Calculations on Li2Cu2WS4 [I-42m] with PET-OMat-S (machine-learned potential) yield an atomic volume of 18.4 Å³/atom.
Calculations on PbTiO2S [P4/mmm] with rev-vdW-DF2 yield an atomic volume of 15.4 Å³/atom.
Calculations on Au3Ag3Sn2 [Pmm2] (at p = 2.5 GPa) with revPBE yield an atomic volume of 20.1 Å³/atom.
With PET-MAD-S 1.6 (machine-learned potential), we obtain for Ba2Ta2O7 [Imma] ((010)-plane biaxial strain: +2.25%) an atomic volume of 15.2 Å³/atom.
Experiment gives unstrained Li3LaBi2 (P-3m1) a volume of 24.06 Å³/atom (200 K, diffraction). With PBE+D3(BJ), we obtain for Li3LaBi2 [P-3m1] ((0001)-plane biaxial strain: +1%) an atomic volume of 23.7 Å³/atom.
Calculations on SrHF [F-43m] with PET-MAD-S 1.6 (machine-learned potential) yield an atomic volume of 16.2 Å³/atom.
With rigid-ion Morse (force field), we obtain for Sn2SiGeO8 [Cmmm] (at p = 8 GPa) an atomic volume of 10.1 Å³/atom.
As measured, Sr2SnS4 (Ama2) has a volume of 26.61 Å³/atom (diffraction). Calculations on Sr2SnS4 [Ama2] with PBEsol yield an atomic volume of 26.2 Å³/atom.
In experiments on VO2 (P42/mnm), the volume is 9.77 Å³/atom (diffraction). With PBE, we obtain for rutile VO2 an atomic volume of 10.0 Å³/atom.
Calculations on FeReS4 [P2/m] with PBEsol yield an atomic volume of 14.4 Å³/atom.
With PET-MAD-S 1.6 (machine-learned potential), we obtain for Ge2Si [I-4m2] ((110)-plane biaxial strain: +1%) an atomic volume of 22.1 Å³/atom.
With rev-vdW-DF2, we obtain for B2NAs [P-6m2] an atomic volume of 13.5 Å³/atom.
Calculations on ScAlN2 [P4/mmm] ((100)-plane biaxial strain: +1.2%) with revPBE yield an atomic volume of 10.5 Å³/atom.
Calculations on Y2ScAlO6 [P-6m2] ((0001)-plane biaxial strain: +0.5%) with LDA yield an atomic volume of 12.2 Å³/atom.
With PBEsol, we obtain for Sc3CoB2C2 [Imm2] ((010)-plane biaxial strain: -0.5%) an atomic volume of 11.6 Å³/atom.
With PET-OMat-S (machine-learned potential), we obtain for WNb2VO8 [Pm] (+3% uniaxial deformation along [100]) (remark: doubtful: it relaxed to a cell whose proportions differ from the given one's by over 8%) an atomic volume of 12.1 Å³/atom.